Ag₂GaBO₄ (I4̄), Be atom occupying a B lattice site (BeB), chemical potentials set by the host's decomposition products / r²SCAN with HSE06 band edges (remark: further charges may be stable) / formation energy with Fermi level in mid gap: 0.70 eV
low clinoenstatite MgSiO₃, N atom occupying an O lattice site (NO), 4e (0.39, 0.22, 0.51) / HSE06 / zero phonon line (electron capture at charge 0): 4.01 eV / relaxation energy (electron capture at charge 0): 1.38 eV / mean phonon energy (electron capture at charge 0): 89 meV / lower bound on the Huang Rhys factor (electron capture at charge 0): 15.5 / classical barrier to nonradiative capture (electron capture at charge 0): 1.26 eV / emission peak if radiative (electron capture at charge 0): 2.63 eV
MoBe₁₂(110) surface (I4/mmm), outermost layer 2 Be, subsurface 2 Be and 2 Be and, on the other side, outermost layer 2 Be, subsurface 2 Be and MoBe₂ / r2SCAN / mean surface energy: 2.50 J/m² / mean tensile surface stress averaged over directions: 2.2 N/m
Dy2CuGe4O12 (P-1) / r2SCAN (remark: 4f levels left out) / energy above hull: 24 meV/atom / density: 5.78 g/cm³ / net moment without 4f moments: 1 μB per formula unit
stillwellite-type LaGeBO₅ (P3₁), La vacancy defect (VLa) / r²SCAN with HSE06 band edges (remark: further charges may be stable) / emission width at 300 K (electron capture at charge -2): 0.98 eV
InₓAl₁₋ₓN (x = 0.25) (P6₃mc), substitutionally disordered alloy / HSE06 / calculated band gap: 3.6 eV
GeSe₂ (Fdd2), self-localized electron / r²SCAN+rVV10 / trapping energy: 0.06 eV / level below conduction band: 0.84 eV / distortion energy: 0.78 eV
Sr4Te3Se (P2/c), (121) surface, ending in Sr4Te3Se over Sr4Te3Se, from the bulk band edges / r²SCAN+rVV10 / electron affinity: 2.5 eV
KCu₄AsS₄ (P2₁), H in an interstitial position (Hᵢ) / r²SCAN with HSE06 band edges / transition level above valence band (+1/-1): 1.12 eV / transition level below conduction band (+1/-1): 1.13 eV
epsilon-Bi₂O₃ (Pccn) / r2SCAN / nearest neighbours (Bi–O): 2.09 Å
CdBeS₂ (Pna2₁), Cd interstitial (Cdᵢ) / r²SCAN with HSE06 band edges / unpaired electrons (charge +2): 0.00 / unpaired electrons (charge +1): 1 / unpaired electrons (charge 0): 0.00 / unpaired electrons (charge -1): 1 / unpaired electrons (charge -2): 0.00
zircon-type ZrSiO₄, H-Al pair (Hᵢ–Al_Si) / HSE06 / net spin moment (charge +1): 1 μB / net spin moment (charge 0): 0 μB / net spin moment (charge -2): 0 μB
Ba₄SeS₃ (Cmmm), vanadium atom occupying a Ba lattice site, lattice site 4j, frac. coords. 0 0.25 0.5, grown under conditions where the defect forms most readily / r²SCAN+rVV10 with HSE06 band edges / formation energy with Fermi level at valence band top (charge +4): -0.27 eV / formation energy with Fermi level at valence band top (charge +3): -0.57 eV / formation energy with Fermi level at valence band top (charge +2): -0.54 eV / formation energy with Fermi level at valence band top (charge +1): 0.40 eV / formation energy with Fermi level at valence band top (charge 0): 2.15 eV
LaMg₃Bi₃ (R3̄), Mg antisite on the La site (MgLa) / HSE06 / transition level above valence band (0/-1): 0.01 eV / transition level below conduction band (0/-1): 1.03 eV
BeS₁₋ₓSeₓ (x = 0.369) (F4̄3m), substitutionally disordered alloy / r2SCAN / mixing energy: 12.6 meV/atom / interaction parameter: 0.108 eV per shared site / density: 3.15 g/cm³ / volume above Vegard's law: 0.0 %
Ga₂O₃ (C2/m), Asᵢ diffusion, β-phase, q = +5 / r2SCAN (remark: r2SCAN's barrier changed by +0.31 eV from the smaller supercell to the larger, so it may not be converged in the cell's size; In r2SCAN a form with the displaced host atom further from the guest, or the host further rearranged, lies up to 0.4 eV below the lowest compact form) / migration barrier (along [0 0 1]): 1.36 eV / upper bound on the migration barrier (in all three dimensions): 2.39 eV
La2NiO4 (I4/mmm) / r²SCAN+U / volume: 14 Å³/atom [expt.: volume 13.61 Å³/atom (diffraction)]
chromatite (CaCrO₄), H in an interstitial position (Hᵢ), growth conditions giving the lowest defect formation energy / r²SCAN with HSE06 band edges / formation energy with Fermi level at valence band top (charge +1): -1.74 eV / formation energy with Fermi level at valence band top (charge 0): 0.74 eV
theta-Al₂O₃ (C2/m), vacancy-N pair (VO–NO) / r2SCAN / binding energy (positive if they attract) (N_O(+1) + v_O(+2) → N_O–v_O(+3)): -0.89 eV / binding energy (positive if they attract) (N_O(-1) + v_O(+2) → N_O–v_O(+1)): 1.58 eV / binding energy (positive if they attract) (N_O(-1) + v_O(0) → N_O–v_O(-1)): 0.23 eV
Cu₂HgO₄ (I4₁/a), Cu vacancy defect (VCu), chemical potentials set by the host's decomposition products / r²SCAN with HSE06 band edges (remark: further charges may be stable) / formation energy with Fermi level in mid gap: 1.83 eV
Zn₃P₂S₈ (P4̄n2) / r2SCAN / energy above hull: 0.0 meV/atom / cohesive energy: 3.26 eV/atom / density: 3.06 g/cm³
Ba₆Te₃SeS₂ (C2/m), Ba vacancy defect (VBa), 8j site at (0.25, 0.33, 0.73) / DD-RSH-CAM / transition level above valence band (+4/+2): 0.12 eV / transition level below conduction band (+4/+2): 2.75 eV / transition level above valence band (+2/0): 0.90 eV / transition level below conduction band (+2/0): 1.98 eV / transition level above valence band (0/-2): 1.01 eV / transition level below conduction band (0/-2): 1.87 eV
zinc-blende GaAs, Au atom occupying a Ga lattice site (AuGa) / r²SCAN with HSE06 band edges / zero phonon line (electron capture at charge 0): 0.90 eV / relaxation energy (electron capture at charge 0): 0.17 eV / mean phonon energy (electron capture at charge 0): 22 meV / lower bound on the Huang Rhys factor (electron capture at charge 0): 7.6 / classical barrier to nonradiative capture (electron capture at charge 0): 0.79 eV / emission peak if radiative (electron capture at charge 0): 0.73 eV
Zn₃WN₄ (Pmn2₁), N antisite on the W site (NW), chemical potentials set by the host's decomposition products / r²SCAN with HSE06 band edges / formation energy with Fermi level in mid gap: 8.70 eV
BaAl(BO₃)F₂(101̄2) surface (P6̄2c), outermost layer F (out of OF), subsurface O (out of OF) and F, from the bulk band edges / HSE06 / electron affinity: 0.5 eV
α-quartz SiO₂, S-Al pair (SO–AlSi) / HSE06 (remark: Al_Si–S_O(+3) may not be converged; S_O(+2) may not be converged; the host may rearrange around S_O(+2)) / binding energy (positive if they attract) (Fermi level at the valence band's top): 4.02 eV
MgP4 (P21/c), (001) surface, ending in Mg over P, from the bulk band edges / r2SCAN / ionization potential: 4.1 eV
Mg5CdS6 (C2/m), Cd on S's site, site 4i at 0.24 0 0.76 / HSE06 (remark: further charges may be stable) / transition level above valence band (+2/+1): 2.43 eV / transition level below conduction band (+2/+1): 0.64 eV / transition level above valence band (+1/0): 2.65 eV / transition level below conduction band (+1/0): 0.42 eV / transition level above valence band (0/-1): 2.92 eV / transition level below conduction band (0/-1): 0.15 eV
4H-SiC, C-P pair (Cᵢ–P_Si) / HSE06 / transition level above valence band (+3/+2): 0.20 eV / transition level below conduction band (+3/+2): 2.94 eV / transition level above valence band (+2/+1): 0.74 eV / transition level below conduction band (+2/+1): 2.40 eV / transition level above valence band (+1/0): 1.57 eV / transition level below conduction band (+1/0): 1.57 eV
wurtz-stannite AgCd₂GaS₄, S vacancy defect (VS), 4b site (0.23, 0.67, 0.61), under growth conditions most favorable to the defect / r²SCAN with HSE06 band edges (remark: further charges may be stable) / formation energy with Fermi level in mid gap: 2.03 eV
Ta₂Mo₂C₃ (C2/m) / r2SCAN / states at Fermi level with spin-orbit coupling: 0.40 per eV per atom
CdIn₄As₄S (R3m), O atom occupying an As lattice site (OAs), Wyckoff site 3a, x = 0, y = 0, z = 0.95 / r²SCAN+rVV10 with HSE06 band edges / transition level above valence band (+1/0): 0.47 eV / transition level below conduction band (+1/0): 0.00 eV